Computed values

| compound | space group | system | observed | functional | remark | result |
|---|---|---|---|---|---|---|
| Ta2MoO7 | C2/c | - | - | r²SCAN+U+rVV10 | - | density 8.06 g/cc; energy above the convex hull of competing phases 14 meV atom⁻¹ |
| Sr$_3$BiO$_5$ | P1, no. 1 | - | - | r²SCAN | - | formation energy per atom -2.42 eV per atom |
| Ba$_3$Mn$_4$Zn$_3$As$_4$Te$_4$ | I-4m2, no. 119 | - | - | r²SCAN+rVV10 | - | density 5.77 g/cc; energy above the convex hull of competing phases 31 meV atom⁻¹; crystal binding energy relative to isolated atoms 3.60 eV per atom |
| Ru3Si | P4/mmm | - | - | r²SCAN | - | formation energy per atom -0.20 eV per atom |
| CeCu₂O₄ | I4₁/a | - | - | r²SCAN+U | - | largest altermagnetic band splitting 0.28 eV; mean altermagnetic spin-splitting energy ⟨ΔE⟩ 0.056 eV; E(lowest non-altermagnetic order) − E(lowest altermagnetic order) 0.4 meV per magnetic atom |
| CuAgBi | I4/mmm, no. 139 | - | - | r²SCAN+rVV10 | - | mean atomic volume 19.8 Å³ per atom |
| Hf$_3$Mn$_2$RuO | F-43m, no. 216 | - | - | r²SCAN | - | bulk modulus B$_0$ 156 GPa |
| gallium orthophosphate | Cmmm, no. 65 | - | GaPO4 (P3121): volume = 12.74 Å³/atom (293 K, diffraction) | r²SCAN | - | mean atomic volume 8.6 Å³ per atom |
| La2Fe3Sn5 | P-1 | - | - | r²SCAN | - | mean atomic volume 23.7 Å³ per atom |
| AcNiSb | F-43m | - | - | r²SCAN | - | density 8.56 g/cc; energy above the convex hull of competing phases 237 meV atom⁻¹; crystal binding energy relative to isolated atoms 4.35 eV per atom |
| SrSn$_2$O$_5$ | C2/c, no. 15 | - | - | r²SCAN | - | mean atomic volume 14.7 Å³ per atom |
| ScBeCH | P63mc | (10-10) surface | - | r²SCAN | - | ionization potential 3.78 eV |
| Lu$_3$CuO$_6$(012) surface | P-1, no. 2 | - | - | r²SCAN+U | - | surface energy σ 1.25 J m⁻² |
| FeCo$_5$Al$_6$As$_2$ | Cm, no. 8 | - | - | r²SCAN | - | largest atomic magnetic moment 2.95 Bohr magnetons; net magnetization 0.00 T; absolute DOS spin polarization at E$_F$ 0.00 % |
| RuO(PO$_4$) | C2/c, no. 15 | - | - | r²SCAN | - | total magnetic moment per atom 0.00 μB per atom |
| Li$_3$Mn(CO$_3$)$_2$(O$_2$) | P-1, no. 2 | - | - | r²SCAN+U | - | bulk modulus B$_0$ 50 GPa |
| Zr$_2$Sb$_2$O$_7$ | C2/c, no. 15 | - | - | HSE06 | - | calculated smallest direct gap 2.88 eV; calculated band gap in the presence of spin-orbit coupling 2.86 eV |
| Pb$_2$TiO$_6$ | Pbcn, no. 60 | - | - | r²SCAN+rVV10 | - | formation energy per atom -1.81 eV per atom |
| GaHfSbO6 | P-31c | - | - | r²SCAN+rVV10 | - | mean atomic volume 12.7 Å³ per atom |
| In$_2$GeSe$_5$ | C222$_1$, no. 20 | - | - | r²SCAN+rVV10 | - | formation energy per atom -0.51 eV per atom |
| CoMoSe$_4$ | Cm, no. 8 | - | - | r²SCAN+rVV10 | - | density 6.62 g/cc; crystal binding energy relative to isolated atoms 4.12 eV per atom; electronic density of states at the Fermi level N(E$_F$) 0.257 per eV per atom |
| Nb$_2$VTe$_4$(20-1) surface | P2$_1$/m, no. 11 | - | - | r²SCAN+rVV10 | - | workfunction 4.83 eV |
| IrV$_2$O$_7$ | P-1, no. 2 | - | - | r²SCAN+rVV10 | - | total magnetic moment per atom 0.10 μB per atom |
| rhodium sesquioxide(011) surface | Immm, no. 71 | - | - | r²SCAN | - | surface energy σ 0.96 J m⁻² |
| beryllium chromite(111) surface | Fd-3m, no. 227 | - | - | r²SCAN | may be polar | surface energy σ 2.15 J m⁻² |
| MgTaO$_3$ | P-1, no. 2 | spin-restricted | - | r²SCAN | - | mean atomic volume 11.1 Å³ per atom |
| LaCoC | P4/mmm, no. 123 | - | - | r²SCAN | - | formation energy per atom -0.16 eV per atom |
| BiAl₃Te₆ | P622 | - | - | r²SCAN+rVV10 | - | formation energy per atom -0.41 eV per atom |
| SrZnS$_2$ | P6$_3$mc, no. 186 | - | - | r²SCAN | - | total magnetic moment per atom 0.00 μB per atom |
| PbY$_2$ZrO$_6$ | C2, no. 5 | - | - | HSE06 | - | calculated VBM–CBM gap 3.74 eV |
| aluminium phosphate | C2, no. 5 | - | - | r²SCAN+rVV10 | - | total magnetic moment per atom 0.00 μB per atom |
| NiTi$_6$N$_7$(001) surface | P2$_1$/m, no. 11 | - | - | r²SCAN | - | surface energy σ 1.16 J m⁻² |